ordered W0.5Mo0.5Se2 (P-6m2), +2.25% biaxial strain in the (0001) plane; PBE+D3(BJ); volume 20.5 Å³ per atom
MgZnNF (P-6m2), -2% biaxial strain in the (0001) plane; DFT-PBEsol; volume 11.5 Å³ per atom
KLaTi2O6 (P4/mmm), +3% biaxial strain in the (100) plane; DFT (LDA); volume 12.0 Å³ per atom
WC-type TaN; PET-OMAD-S (machine-learned potential); volume 10.6 Å³ per atom [measured: volume 10.78 Å³/atom (diffraction)]
Cd2SeTe (P-6m2), at 4.5 GPa; DFT-PBE; volume 24.5 Å³ per atom
delta-WN; DFT-PBEsol; volume 10.0 Å³ per atom [measured: volume 10.23 Å³/atom (diffraction)]
Sn3GeSi2N8 (Pm), -0.75% biaxial strain in the (001) plane; DFT-PBE; volume 13.9 Å³ per atom
Hf3CN2 (Cmmm); PET-OMat-S (machine-learned potential); volume 12.0 Å³ per atom
rhombohedral In2O3, +1% biaxial strain in the (0001) plane; PET-OMat-S (machine-learned potential); volume 13.4 Å³ per atom [measured: unstrained In2O3 (R-3c): volume 12.61 Å³/atom (diffraction)]
ZrSi5N8 (I-4); GFN1-xTB (tight binding); volume 11.0 Å³ per atom
LuNi2B2C (I4/mmm); DFT-r2SCAN; volume 10.4 Å³ per atom
MgGeN2 (R3m), at 5 GPa; DFT-PBEsol; volume 11.6 Å³ per atom
Pb4Sn3Se7 (R-3m), R-3m order with 43% unlike pairs; DFT (LDA); volume 26.7 Å³ per atom
Co2PF (R-3m); DFT (LDA); volume 9.8 Å³ per atom
cubic SnTe; AM05; volume 31.3 Å³ per atom [measured: volume 31.11 Å³/atom (diffraction)]
La2Sb (I4/mmm); DFT-PBE; volume 32.9 Å³ per atom [measured: volume 32.32 Å³/atom (diffraction)]